Simulation summary

formula & space group & case & method & remark & result & experimental value \\
\hline
C2H4As4 & Cc, monoclinic & - & PBEsol+D3 & - & theoretical smallest direct gap 1.537 eV & - \\
Be8CoIrAl2 & P-4m2, tetragonal & uniaxial [100] strain of -0.5% & PBEsol0 & doubtful: the k-points may have missed a band edge, or a crossing of bands & theoretical smallest direct gap 1.653 eV & - \\
CsTaF6 & R-3m, rhombohedral & in the RbTaF6 lattice & OFR2 & - & theoretical smallest direct gap 6.537 eV & - \\
CsAcS2 & P63/mmc, hexagonal & - & DFT (LDA) & - & theoretical smallest direct gap 2.616 eV & - \\
In2AlPAs2 & Pm, monoclinic & uniaxial [001] strain of +2% & DFT (r2SCAN) & - & theoretical smallest direct gap 0.750 eV & - \\
Ga4C2SSe & I-4, tetragonal & - & M06-SX & - & theoretical smallest direct gap 2.347 eV; hole mass (harmonic mean over directions) 0.310 m_e & - \\
AgGaTe2 & I-42d, tetragonal & - & hybrid DFT (HSE06) & - & theoretical smallest direct gap 1.188 eV & band gap = 1.32 eV \\
monoclinic InNbO4 & - & - & MGGAC & - & theoretical smallest direct gap 4.184 eV & - \\